- Li3YSc2Te6 in C2/m: DFT (r2SCAN) r²SCAN energy gap without spin-orbit interaction 0.96 eV
- Sc2OBr3 in C2/m: DFT (r2SCAN) r²SCAN energy gap without spin-orbit interaction 0.68 eV
- InAlTe2 in I-42d: DFT (r2SCAN) r²SCAN energy gap without spin-orbit interaction 1.43 eV
- calcium orthosilicate (Ca2SiO4) in C2: DFT (r2SCAN) r²SCAN energy gap without spin-orbit interaction 4.89 eV
- SrZnSbI in R-3m: DFT (r2SCAN) r²SCAN energy gap without spin-orbit interaction 0.23 eV
- OsSi4As4 in P1: DFT (r2SCAN) r²SCAN energy gap without spin-orbit interaction 1.53 eV
- C4H6CdClN2O4P in P-1: DFT (r2SCAN) r²SCAN energy gap without spin-orbit interaction 3.18 eV
- epsilon-oxovanadium(V) phosphate in Cc: DFT (r2SCAN) r²SCAN energy gap without spin-orbit interaction 2.03 eV
- K2CeAg2Se4 in C2/m: DFT (r2SCAN) r²SCAN energy gap without spin-orbit interaction 0.39 eV
- TlCu2Br2Cl in Cmcm: DFT (r2SCAN) r²SCAN energy gap without spin-orbit interaction 2.11 eV
- RbInSe2 in C2/c: DFT (r2SCAN) r²SCAN energy gap without spin-orbit interaction 2.17 eV
- C4H14Na2O9S4 in Pc: DFT (r2SCAN) r²SCAN energy gap without spin-orbit interaction 4.38 eV
- Ba2CaSnSe4 in P2/m: DFT (r2SCAN) r²SCAN energy gap without spin-orbit interaction 1.76 eV
- KCdZnCl5 in C2/c: DFT (r2SCAN) r²SCAN energy gap without spin-orbit interaction 4.15 eV
- TlInGa2F8 in P-3m1: DFT (r2SCAN) r²SCAN energy gap without spin-orbit interaction 3.65 eV
- Fr2TlSbBr6 in Fm-3m: DFT (r2SCAN) r²SCAN energy gap without spin-orbit interaction 1.13 eV
- Re3Se4Cl in P-1: DFT (r2SCAN) r²SCAN energy gap without spin-orbit interaction 1.30 eV [measured: band gap 1.58 eV (scanning tunnelling spectroscopy)]
- RbCuSe4 in P2_12_12_1: DFT (r2SCAN) r²SCAN energy gap without spin-orbit interaction 1.21 eV
- FrHg3Cl7 in C2/m: DFT (r2SCAN) r²SCAN energy gap without spin-orbit interaction 2.63 eV
- CaMgZn2H8 in P-3: DFT (r2SCAN) r²SCAN energy gap without spin-orbit interaction 3.87 eV
- K3VO3S in P2_1/m: DFT (r2SCAN) r²SCAN energy gap without spin-orbit interaction 3.41 eV
- lead sulfocyanate (Pb(SCN)2) in C2/c: DFT (r2SCAN) r²SCAN energy gap without spin-orbit interaction 2.88 eV
- InRhF6 in R-3: DFT (r2SCAN) r²SCAN energy gap without spin-orbit interaction 2.20 eV
- NaGa2PaCl8 in P2/m: DFT (r2SCAN) r²SCAN energy gap without spin-orbit interaction 0.88 eV
- YbAl2As2O7 in R32: DFT (r2SCAN) r²SCAN energy gap without spin-orbit interaction 0.35 eV
- CdIn4P4Se in R3m: DFT (r2SCAN) r²SCAN energy gap without spin-orbit interaction 0.92 eV
- Cs2NaLi3As2 in Pm: DFT (r2SCAN) r²SCAN energy gap without spin-orbit interaction 1.02 eV
- NaOH·4H2O in C2: DFT (r2SCAN) r²SCAN energy gap without spin-orbit interaction 5.28 eV
- TiTeSe4 in C2/m: DFT (r2SCAN) r²SCAN energy gap without spin-orbit interaction 0.09 eV
- Na2Sn2Ge2O7 in P-3: DFT (r2SCAN) r²SCAN energy gap without spin-orbit interaction 2.31 eV
- Na2SbB3O8 in P2_1/c: DFT (r2SCAN) r²SCAN energy gap without spin-orbit interaction 4.66 eV
- RbLi3S2 in C2/m: DFT (r2SCAN) r²SCAN energy gap without spin-orbit interaction 3.73 eV